With GGA-PBEsol, we obtain for MgScAu2 [Fm-3m] a cell volume per atom of 18.0 Å³ per atom.
With r²SCAN, we obtain for NiCuAg5Zn [Pmmm] a cell volume per atom of 15.3 Å³ per atom.
With MACE-MPA-0 (machine-learned potential), we obtain for BiInO3 [Pna21] a cell volume per atom of 14.6 Å³ per atom. When BiInO3 (Pna21) is measured, the volume is 13.99 Å³/atom (diffraction).
With PET-OMat-S (machine-learned potential), we obtain for TiRhSi [Pnma] a cell volume per atom of 14.6 Å³ per atom.
With r²SCAN, we obtain for ZrPd2Zn2 [P4/mbm] a cell volume per atom of 15.7 Å³ per atom.
Calculations on La5NS4 [R-3m] with GGA-PBEsol yield a cell volume per atom of 23.0 Å³ per atom.
With MACE-MPA-0 (machine-learned potential), we obtain for V2FePt5 [Cmmm] a cell volume per atom of 14.6 Å³ per atom.
With HSE, we obtain for MgY2Te4 [C2/m] a cell volume per atom of 32.4 Å³ per atom.